Calculated properties

Q: What does r2SCAN give for the InAlAsSb(11-20) surface [P3m1] (6.5 Å thick film)?
A: The electron affinity is 4.29 eV.

Task: estimate the r2SCAN result for the Sc2TiSiO7(010) surface [Cm] (8.7 Å thick film).
Answer: electron affinity 2.24 eV

Task: estimate the HSE06@PBE result for a sheet of BiSbTe3.
Answer: electron affinity 4.06 eV

Task: estimate the PBE result for the (110) surface of Mg2CdZnO4 [P4mm] (4.4 Å film).
Answer: electron affinity 3.74 eV

Task: estimate the HSE06 result for the CdHgSe2(11-20) surface [P3m1] (4.4 Å thick film).
Answer: electron affinity 3.73 eV

In the lab, GeS (Pnma) shows an electron affinity of 4.11 eV (photoemission ionisation energy minus band gap).
Q: What does vdW-DF-C09 give for an atomically thin sheet of orthorhombic GeS [Pnma] (2-layer stack)?
A: The electron affinity is 3.60 eV.

Task: estimate the rev-vdW-DF2 result for an atomically thin sheet of 1T-GeI2 (1 ML).
Answer: electron affinity 3.90 eV

Q: What does PBE give for a sheet of skippenite (Bi2Se2Te) [R-3m] (2 layers)?
A: The electron affinity is 4.80 eV.